According to r2SCAN, a (111)-oriented surface of orthorhombic Ti2BN (#63) has an E_surf of 2.13 J/m^2.
In the lab, AlPO4 (berlinite, hexagonal, P3121) shows a density of 2.618 g/cm³ (X-ray). At the r2SCAN level, hexagonal AlPO4 (#168) shows a mass per unit volume of 1.76 g/cm³, a ΔE vs. competing phases of 17 meV per atom and a cohesive energy of the solid of 5.90 eV per atom.
According to r2SCAN, orthorhombic TaPd4PtAu4 (#65) has a bulk modulus K of 182 GPa.
According to r2SCAN, orthorhombic ordered Mn3Fe2Ge2.5Si0.5 (#38) has a magnetic moment of 1.79 μB/atom.
According to r2SCAN, Rh2ZnAl (Fm-3m) has a mean atomic volume of 13.2 Å3/atom.
According to an optimally tuned hybrid with spin-orbit coupling, Cd3In3As2PSe3 (Cm) has a computed electronic band gap of 0.95 eV.
According to r2SCAN, half-Heusler HfCoSb (F-43m) has a mean atomic volume of 18.3 Å3/atom.
At the HSE06 level, monoclinic La2TaO5(OH) (#14) shows a formation enthalpy of -3.09 eV per atom.
In the lab, Fe2MnAl (Fm-3m) shows a saturation moment per atom of 0.395 μB (magnetization). At the r2SCAN level, Fe2MnAl (I4/mmm) shows a magnetic moment of 0.00 μB/atom.
At the r2SCAN level, rhombohedral Sc4Zr2Nb4GeC8 (#166) shows a mean atomic volume of 13.4 Å3/atom.
According to r2SCAN+rVV10, trigonal Mg4HfTe6 (#162) has a magnetic moment of 0.00 μB/atom.
According to r2SCAN+rVV10, Sr2Ca3V3O13 (P-1) has a bulk modulus K of 83 GPa.